Calculated properties

PBEsol+DMFT run on K2NbCl2Br4 in C2/m finished: calculated band gap Eg = 0.0 eV
PBEsol run on Ta3Ti3WIr5 in Cmmm, 2 + 2 superlattice finished: average DOS within approximately ±0.4 eV of the Fermi level = 0.731 states/eV per atom
PBEsol run on rhombohedral Bi in R-3m finished: unit-cell parameter a = 4.528 Å, lattice parameter c = 11.63 Å, crystallographic density Dx = 10.08 g/cm3, ⟨dNN⟩ = 3.080 Å, mean interatomic distance between bismuth and its 6 nearest neighbouring atoms = 3.264 Å; vs experiment: a = 4.56, c = 11.87 Å (single crystal), density = 9.8 g/cm³ (rhombohedral, 298 K)
r2SCAN run on Ta2Si3 in C2/m finished: average volume per atom = 15 Å³/atom
EAM (force field) run on MoPt2 in Immm finished: average volume per atom = 15 Å³/atom; vs experiment: volume = 15.06 Å³/atom (diffraction)
HSE06 run on CdSiAsP in I2_12_12_1, m/n superlattice, m = 1, n = 1 finished: mean interatomic distance between arsenic and its 4 nearest neighbouring atoms = 2.490 Å
r2SCAN run on ordered AgZn0.5Cd0.5In0.5Ga0.5 in Pm, m/n superlattice, m = 1, n = 1 finished: crystallographic density Dx = 8.438 g/cm3, ⟨dNN⟩ = 2.776 Å, conventional-cell β = 91.69 deg, mean interatomic distance between zinc and its 12 nearest neighbouring atoms = 2.970 Å, mean interatomic distance between cadmium and its 12 nearest neighbouring atoms = 3.045 Å
r2SCAN run on CoPdMnNi in P3m1, m/n superlattice, m = 3, n = 3 (remark: doubtful) finished: ΔEf = 0.0 eV per atom